{"compound": "hexagonal TiZnAl", "space_group": "No. 194", "system": "-2% axial strain in the [1-100] direction", "method": "DFT (LDA)", "remark": "doubtful", "density of states within about 0.2 eV of the Fermi level [states/eV per atom]": 0.502}
{"compound": "BaLa2MnS5", "space_group": "I4/mcm", "system": "no spin", "method": "DFT (r2SCAN)", "lattice constant a [Å]": 7.926, "lattice constant c [Å]": 13.50, "density [g/cm³]": 4.937, "mean distance to the nearest neighbour [Å]": 2.552, "experiment": "BaLa2MnS5 (I4/mcm): a = 7.997, c = 13.854 Å (diffraction)"}
{"compound": "orthorhombic Cd3SSeTe", "space_group": "No. 44", "method": "DFT-PBEsol", "energy of formation [eV/atom]": -0.4}
{"compound": "cubic Mg2Ge", "method": "DFT (r2SCAN)", "volume [Å³/atom]": 21}
{"compound": "C12H4I4Se2S4", "space_group": "P-1", "system": "at 6 GPa", "method": "BEEF-vdW", "volume [Å³/atom]": 15}
{"compound": "PbSiO3", "space_group": "Pmmn", "system": "on the lattice of PbCO3", "method": "hybrid DFT (HSE06)", "mean electron mass [m_e]": 0.88}
{"compound": "rhombohedral Ca4RuO6", "space_group": "No. 167", "system": "-2.4% axial strain in the [0001] direction", "method": "DFT-PBEsol", "net moment [μB/atom]": 0.2}
{"compound": "SrPb2SnTe3S", "space_group": "Pm", "system": "-1% uniaxial strain along [100]", "method": "vdW-DF2", "theoretical smallest direct gap [eV]": 1.050}